PBE+D3(BJ) run on hexagonal NbS4W (P-6m2, #187), uniaxial [11-20] strain of +1% finished: average Poisson strain = -0.181 %
PBEsol run on GeSSb2Te3, ultrathin sheet finished: enthalpy of formation = -0.1 eV atom⁻¹
PBE0 run on tetragonal monocalcium ferrite (I4_1/amd, #141) finished: total magnetic moment per atom = 0.0 μB per atom
PBE+D3(BJ) run on ReSSe (P-6m2) (remark: doubtful) finished: lattice parameter c = 12.32 angstrom
LDA run on monoclinic C4Ge2Si5Sn (Cm, #8), (010)-plane biaxial strain: +2.25% finished: DOS within ~0.4 eV of EF = 0.127 states/eV per atom
CHGNet 0.3.0 (machine-learned potential) run on orthorhombic Co6GeSi5 (Pmm2, #25), uniaxial [001] strain of -1.5% (remark: doubtful: it relaxed to a cell whose proportions differ from the given one's by over 8%) finished: strain energy = 0.373 meV per atom, uniaxial stress σ (positive in tension) = -0.778 GPa
PET-OMat-S (machine-learned potential) run on Ba3Pb2O7 (I4/mmm) finished: minimum optical phonon frequency ω_min at the Γ point (imaginary modes negative) = 43.99 cm^-1
SevenNet-0+D3(BJ) (machine-learned potential) run on trigonal tellurium (P3_121, #152), (10-10)-plane biaxial strain: +0.5% (remark: doubtful) finished: minimum optical phonon frequency ω_min at the Γ point (imaginary modes negative) = 40.52 cm^-1
LDA run on hexagonal BNi6Si2 (P-62m, #189), (10-10)-plane biaxial strain: +0.8% finished: DOS within ~0.2 eV of EF = 0.433 states/eV per atom, strain energy = 1.253 meV per atom, direction-averaged in-plane stress σip (positive for tension) = 2.468 GPa
LDA run on face-centered cubic metallic silver finished: atomic volume = 16 Å³ per atom [measured: volume 17.05 Å³/atom (293 K, diffraction)]
LDA run on In6SSe5, ultrathin sheet, biaxially strained in plane by -2.4% finished: strain energy = 9.593 meV per atom, average in-plane stress (tensile positive) = -1.992 N/m
PBEsol run on orthorhombic GaInPSb (Pmm2, #25) (remark: without LO-TO splitting) finished: top zone-centre optical mode = 299 cm^-1